First-principles data

1. Ti-In-Al compound Ti₅InAl₄ (P4/mmm): r2SCAN meta-GGA ρ 4.61 g cm⁻³, ΔE vs. competing phases 6 meV atom⁻¹, crystal binding energy relative to isolated atoms 4.42 eV/atom, total DOS at the Fermi energy 0.79 per eV per atom
2. Cu₂ZnSnS₄ (copper zinc tin sulfide) (I4̄): r2SCAN meta-GGA cell volume per atom 19.8 Å^3/atom [observed: volume = 20.02 Å³/atom (293 K, diffraction)]